Simulation summary

With PBEsol, we obtain for BiNbO4 [I41/amd] a volume of 16 A^3/atom. Experiment gives BiNbO4 (P-1) a volume of 13.55 Å³/atom (diffraction).
With SevenNet-0+D3(BJ) (machine-learned potential), we obtain for H₃OBr [#160] (remark: without LO-TO splitting) an ω_max(Γ) of 2858 cm^-1.
Calculations on BaAuO₂ [#194] (+3.38% shear strain between [0001] and [11-20]) with r2SCAN (remark: without LO-TO splitting) yield an ω_max(Γ) of 695 cm^-1.
Calculations on Sr4HfGe3O12 [P-1] with DD-RSH-CAM yield a theoretical direct band gap of 5.581 eV.
With MACE-MPA-0 (machine-learned potential), we obtain for Nb₃Mo₃PtAl [#146] an incompressibility of 200 GPa.
With PBEsol, we obtain for Cs₄Au₄Se₂TeS [#44] (on the lattice of Rb4Au4Se2TeS) a theoretical direct band gap of 1.638 eV.
Calculations on MoFe2ScN [P4/mmm] with optB88-vdW yield a density of states N(E) averaged over approximately E_F ± 0.4 eV of 0.914 states/eV per atom and a maximum local spin moment of 1.709 μB.
With PBEsol, we obtain for Ga₄NP₂As [#25] (on the lattice of Ga4NP2Sb) a lowest q = 0 optical phonon frequency ν_opt (minus sign if imaginary) of 69.74 cm^-1.
With PBEsol, we obtain for ZnGa₂Se₂Te₂ [#1] a CBM effective mass of 0.12 m_e.
With r2SCAN, we obtain for Al4GaN3O3 [Pmm2] a theoretical density of 3.511 g/cm^3, an average nearest-neighbor distance ⟨d_NN⟩ of 1.796 Å, an a-axis lattice constant of 3.076 Å, a unit-cell parameter b of 9.346 Å, a cell length c of 4.404 Å and a mean Al–neighbor distance (4 nearest neighbors) of 1.831 Å.
With HSE06, we obtain for PtCu₂ [#139] a density of states N(E) averaged over approximately E_F ± 0.2 eV of 0.264 states/eV per atom and a mean Fermi speed of 10.90 10⁵ m/s.
Calculations on TlInCl₃ [#146] with PET-OMAD-S (machine-learned potential) yield a volume of 31 A^3/atom.
Calculations on Y₂AuAg [#38] with HSE06 yield a volume of 24 A^3/atom.
Calculations on VRu2 [Immm] (-0.8% biaxial strain in the (100) plane) with r2SCAN yield a first-shell Ru bond distance (max.) of 2.733 Å and a (100) out-of-plane strain of 0.840 %.
With AM05, we obtain for Co₁₀SiGe [#12] (remark: doubtful: it includes the strain energy of another functional's geometry) an enthalpy of mixing ΔH_mix from the Cmmm end members Co₅Ge and Co₅Si of 3.345 meV atom⁻¹.
Calculations on LiAg₂NbSe₃S [#8] with r2SCAN yield a m_h* (harmonic average over directions) of 0.759 m_e, a highest zone-center phonon frequency of the computed cell of 424.4 cm^-1 and an enthalpy of mixing ΔH_mix from the P4̄2m end members LiAg₂NbSe₄ and LiAg₂NbS₄ of -1.996 meV atom⁻¹.
Calculations on PdPtNi₂ [#123] with HSE06 yield an elastic stiffness coefficient c13 of 153.0 GPa, an elastic stiffness coefficient c33 of 231.9 GPa, an elastic stiffness coefficient c44 of 128.3 GPa, a maximum local spin moment of 1.302 μB, a Poisson's ratio (Voigt–Reuss–Hill average) of 0.359 and an aggregate compressional wave velocity V_P of 4.390 km/s.
With LDA, we obtain for ScIrCoO₆ [#149] (on the lattice of LaIrCoO6) a total magnetic moment per atom of 0.2 Bohr magnetons per atom.
With MS-B86bl, we obtain for Ti₆MoWCo₄ [#139] a density of states N(E) averaged over approximately E_F ± 0.4 eV of 0.905 states/eV per atom and an enthalpy of mixing ΔH_mix from the P4/mmm end members Ti₃WCo₂ and Ti₃MoCo₂ of 1.063 meV atom⁻¹.
Calculations on GaS [#166] (-1% uniaxial strain along [11-20]) with revPBE0 yield a theoretical direct band gap of 3.474 eV. Measurements on GaS (3-layer polytype, R-3m) find a band gap of 2.55 eV (film, room-temperature photoluminescence).
With r2SCAN, we obtain for GePbN₂O [#8] a CBM effective mass of 0.30 m_e.
With r2SCAN+D3(BJ), we obtain for SrPtTeO₆ [#149] (-3% biaxial strain in the (0001) plane) (remark: without LO-TO splitting) an ω_max(Γ) of 697 cm^-1.
With r2SCAN, we obtain for PbSn₂ZnS₄ [#8] (+3% biaxial strain in the (100) plane, other dimensions held) a lowest q = 0 optical phonon frequency ν_opt (minus sign if imaginary) of 40.09 cm^-1, a mean high-frequency relative permittivity of 8.016 and a n_∞ (orientational average) of 2.831.
With SevenNet-l3i5 (machine-learned potential), we obtain for Ba₂CuAuO₄ [#12] a lowest q = 0 optical phonon frequency ν_opt (minus sign if imaginary) of 20.08 cm^-1.
Calculations on Ca2Sn3O8 [C2/m] with r2SCAN yield a theoretical E_g of 3.3 eV.
Calculations on CsRbHCl [#160] (-0.8% biaxial strain in the (0001) plane) with LDA (remark: without LO-TO splitting) yield an ω_max(Γ) of 605 cm^-1.
Calculations on Ag₂Au₂SnPbO₄ [#5] with r2SCAN (remark: doubtful) yield a mean high-frequency relative permittivity of 7.767 and a n_∞ (orientational average) of 2.787.
Calculations on Ba₂ScAsO₆ [#225] with SevenNet-0 (machine-learned potential) yield a volume of 13 A^3/atom.
With WC, we obtain for Cu₅Ga [#65] a theoretical E_g of 0.0 eV.
Calculations on CrMo2Ir6Zn3 [Cmmm] with MACE-MPA-0 (machine-learned potential) yield a volume of 14 A^3/atom.
Calculations on Ti₃N₄ [#166] (on the lattice of Hf3N4) with PET-OMAD-S (machine-learned potential) (remark: without LO-TO splitting) yield an ω_max(Γ) of 561 cm^-1.
With HSE06, we obtain for Zr₂Ti₂PbSb [#107] a lowest q = 0 optical phonon frequency ν_opt (minus sign if imaginary) of 80.18 cm^-1.